RPBE predicts that Fe6Sn3SiGe2 [P3m1] has a magnetic moment of 0.75 Bohr magnetons per atom. PBEsol predicts that the (0001) surface of VGaSb [P3112] (11.6 Å film) has a magnetic moment of 0.21 Bohr magnetons per atom. LDA gives a 2D sheet of ordered Hf0.5Ti0.5VO4 a magnetic moment of 0.17 Bohr magnetons per atom. PBE+D3(BJ) gives TiCrI6 [R3] a magnetic moment of 0.50 Bohr magnetons per atom. WC gives the (100) surface plane of lithium cobalt(II) phosphate [I-4] (thickness t = 11.9 Å) a magnetic moment of 0.43 Bohr magnetons per atom. PBEsol predicts that the (110) surface of LiVF4 [I41/a] (3.4 Å film) has a magnetic moment of 0.33 Bohr magnetons per atom. PW91 predicts that the (110) surface plane of CsCl-type iron rhodium (thickness t = 6.3 Å) has a magnetic moment of 2.10 Bohr magnetons per atom. PBEsol predicts that the (0001) surface of Fe3Ni2 [R-3m] (8.2 Å film) has a magnetic moment of 1.98 Bohr magnetons per atom. r²SCAN gives the (100) surface plane of costibite cobalt sulfoantimonide (thickness t = 5.4 Å) a magnetic moment of 0.21 Bohr magnetons per atom. PBE predicts that Co3Cu [C2/m] has a magnetic moment of 1.17 Bohr magnetons per atom. optB88-vdW predicts that alpha-elemental iron has a magnetic moment of 2.11 Bohr magnetons per atom. Measurements on Fe (Im-3m) find a saturation moment per atom of 2.2 μB (bcc). PBE predicts that the (001) surface of MnFeGe2 [P21] (9.4 Å film) has a magnetic moment of 1.07 Bohr magnetons per atom. r²SCAN predicts that Fe2Pd3Pt3 [Fmm2] has a magnetic moment of 1.05 Bohr magnetons per atom. PBE gives the (100) surface plane of VNbO4 [I-4m2] (thickness t = 7.7 Å) a magnetic moment of 0.32 Bohr magnetons per atom. LDA predicts that the (0001) surface of dhcp Co [P63/mmc] (6.0 Å film) has a magnetic moment of 1.60 Bohr magnetons per atom. PBEsol gives RhCo [P6_3/mmc] a magnetic moment of 1.09 Bohr magnetons per atom. PBE predicts that the (110) surface of B2 TiCo [Pm-3m] (8.4 Å film) has a magnetic moment of 0.11 Bohr magnetons per atom. LDA predicts that MnFe2Si [Fm-3m] has a magnetic moment of 0.75 Bohr magnetons per atom. Measurements on MnFe2Si (Fm-3m) find a saturation moment per atom of 0.575 μB (saturation magnetization). LDA (VWN) gives FeCoMn2 [F-43m] a magnetic moment of 1.67 Bohr magnetons per atom. vdW-DF-C09 predicts that the (11-20) surface plane of FeNi [P-6m2] (thickness t = 8.8 Å) has a magnetic moment of 1.74 Bohr magnetons per atom. PBE gives the (10-11) surface of PdNi4 [R-3m] (4.5 Å film) a magnetic moment of 0.67 Bohr magnetons per atom. PBE+D3(BJ) predicts that a 2D sheet of VSnS4 [P2/m] (2-layer) has a magnetic moment of 0.12 Bohr magnetons per atom. PBEsol predicts that FeCoB2 [Pmn2_1] has a magnetic moment of 0.28 Bohr magnetons per atom. rVV10 gives the (110) surface plane of Mn2CdSi [P4/mmm] (thickness t = 7.7 Å) a magnetic moment of 1.19 Bohr magnetons per atom. PBE predicts that the (110) surface plane of CoFe [Pm-3m] (thickness t = 9.9 Å) has a magnetic moment of 2.23 Bohr magnetons per atom. PBE gives a 2D sheet of chromium(III) oxide chloride [Pmmn] (2-layer) a magnetic moment of 1.00 Bohr magnetons per atom. r2SCAN+rVV10 gives a sheet of CrBr2 [C2/m] (4 layers) (remark: not the ground state) a magnetic moment of 1.33 Bohr magnetons per atom. PBEsol gives FeNi2 [Pmmm] a magnetic moment of 1.27 Bohr magnetons per atom. Experiment gives FeNi2 (alloy, Fm-3m) a saturation moment per atom of 1.444 μB (2 K, SQUID). PW91 predicts that the (110) surface plane of CoFe3 [P4/mmm] (thickness t = 4.0 Å) has a magnetic moment of 2.45 Bohr magnetons per atom. PBEsol gives inverse Heusler Mn2RuSi [F-43m] (remark: doubtful) a magnetic moment of 0.50 Bohr magnetons per atom. WC gives a (0001)-oriented slab of nickel (around 8 Å in thickness) a magnetic moment of 0.68 Bohr magnetons per atom. r²SCAN predicts that PdCo3 [P-6m2] has a magnetic moment of 1.43 Bohr magnetons per atom.